Simulation summary

| compound | space group | case | method | remark | top zone-centre optical mode [cm^-1] | expt. |
|---|---|---|---|---|---|---|
| niobium phosphide (NbP) | I4₁md, No. 109 | biaxial ε∥ = -1%, (001) plane | PET-MAD-S 1.6 (machine-learned potential) | without LO-TO splitting | 370 | unstrained NbP (I41md): highest zone-centre phonon = 391 cm⁻¹ (single crystal, Raman at room temperature) |
| AuBiS2 | P3m1 | - | PET-OMat-S (machine-learned potential) | without LO-TO splitting | 271 | - |
| PbZnSe₂ | P6₃mc, No. 186 | - | PET-MAD-S 1.6 (machine-learned potential) | without LO-TO splitting | 209 | - |
| lithium zirconium nitride (Li₂ZrN₂) | P3̄m1, No. 164 | - | PBE | without LO-TO splitting | 617 | - |
| 4H-silicon carbide | P6₃mc, No. 186 | biaxial ε∥ = +0.5%, (0001) plane | non-SCC DFTB (tight binding) | without LO-TO splitting | 791 | unstrained SiC (3-layer polytype, F-43m): highest zone-centre phonon = 795 cm⁻¹ (Raman) |
| ScCuS₂ | P3m1, No. 156 | under 6 GPa pressure | PBE | without LO-TO splitting | 390 | - |
| TaNb2TiC3 | R3m | - | MACE-MPA-0 (machine-learned potential) | without LO-TO splitting | 637 | - |
| ordered GeS₀.₅Se₀.₅ | R3̄m, No. 166 | - | optB88-vdW | without LO-TO splitting | 193 | - |